Simulation summary

CoPt3Ni2Ta3 (Imm2, No. 44) by DFT-PBEsol (remark: doubtful: the cell isn't fully relaxed) => net magnetization 0.00 μ_B/atom
Ta2Cr2AlC3 (P63/mmc) by MGGAC => net magnetization 0.39 μ_B/atom
ScNbMnFe (P42/mmc, No. 131), +1.5% biaxial strain in the (001) plane by LDA (VWN) => net magnetization 0.00 μ_B/atom
C5H13Cl3N2Mn (P21, No. 4) by DD-r²SCANH => net magnetization 0.21 μ_B/atom
Pt7Ni (Fm-3m, No. 225), -3% uniaxial strain along [111] by DFT-PBEsol => net magnetization 0.22 μ_B/atom
Fr2CuF5 (P4/mmm, No. 123) by DFT (r2SCAN) => net magnetization 0.23 μ_B/atom
SrRuO3 (I4/mcm, No. 140), +2.4% biaxial strain in the (100) plane by vdW-DF-C09 => net magnetization 0.32 μ_B/atom [experiment: unstrained SrRuO3 (Pnma): saturation moment per atom = 0.32 μB]
BaMoSe3 (P63/mmc, No. 194) by DFT-PBEsol => net magnetization 0.26 μ_B/atom
post-perovskite Fe2O3 (Cmcm, No. 63), -2.4% biaxial strain in the (001) plane by DFT-PBEsol => net magnetization 1.19 μ_B/atom [experiment: unstrained Fe2O3 (γ, Fd-3m): saturation moment per atom = 0.48 μB (per Fe8/3O4 formula unit)]
MoRuIrO6 (P-3m1, No. 164), at 6 GPa by DFT (r2SCAN) => net magnetization 0.21 μ_B/atom
Rb2AgCrI6 (P-3m1, No. 164), spins alternating (10-10) planes by DFT-PBEsol => net magnetization 0.00 μ_B/atom
BiI3-type FeCl3 by r²SCAN+rVV10 (remark: not the ground state) => net magnetization 1.25 μ_B/atom
VTaGe (I4/mmm, No. 139), on the lattice of HfTaGe by DFT-PBEsol => net magnetization 0.19 μ_B/atom
VIn3O6 (R3, No. 146), spins alternating (10-11) planes by hybrid DFT (HSE06) => net magnetization 0.00 μ_B/atom
Fe3Sn2 (R-3m), +2% uniaxial strain along [0001] by DFT-PBEsol => net magnetization 1.20 μ_B/atom [experiment: Fe3Sn2 (R-3m): net moment = 1.26 μB/atom (roughly, at 5 K, by magnetometry, on a single crystal)]
BaCo2Si (Pmmn, No. 59) by WC => net magnetization 0.61 μ_B/atom
CaRuCoO6 (P-31m, No. 162), on the lattice of SrRuCoO6 by BEEF-vdW => net magnetization 0.19 μ_B/atom
PtPd5Ni6 (Pmm2) by DFT (r2SCAN) => net magnetization 0.58 μ_B/atom
PbVO3 (P21/m), spins ferromagnetic by mBJ => net magnetization 0.20 μ_B/atom
Mo2Re2S3Te5 (P3m1, No. 156) by DFT-PBEsol => net magnetization 0.02 μ_B/atom
V3Fe2 (P4/mmm, No. 123) by DFT-PBEsol (remark: doubtful) => net magnetization 0.21 μ_B/atom
YFe2NiGa4 (R-3m, No. 166) by DFT (r2SCAN) (remark: doubtful: two programs disagree under PBEsol) => net magnetization 0.62 μ_B/atom
rutile VO2, -2.25% uniaxial strain along [110] by DFT (LDA) => net magnetization 0.32 μ_B/atom
LaYMnRh2 (Imm2, No. 44) by DFT-PBEsol => net magnetization 0.71 μ_B/atom
BiNi2F9 (P321, No. 150) by DFT (r2SCAN) => net magnetization 0.17 μ_B/atom
CsNaMnH6 (F-43m, No. 216) by TASK => net magnetization 0.33 μ_B/atom
Co2GaGe (Fm-3m, No. 225), +2.25% uniaxial strain along [111] by DFT-PBEsol => net magnetization 0.29 μ_B/atom
MnFeCo4Ga2 (R3m, No. 160) by DFT-PBEsol => net magnetization 1.13 μ_B/atom
CrCo (Pm-3m) by DFT-PBEsol (remark: doubtful) => net magnetization 1.45 μ_B/atom
HoSCl (Pmmn, No. 59) by r²SCAN-L => net magnetization 1.33 μ_B/atom
Pd2Pt2Ni7 (C2/m, No. 12) by v2-sregTM => net magnetization 0.60 μ_B/atom
Fe3GaIn2 (P4/mmm, No. 123) by DFT (r2SCAN) (remark: doubtful: it relaxed to a cell whose proportions differ from the given one's by over 8%) => net magnetization 1.22 μ_B/atom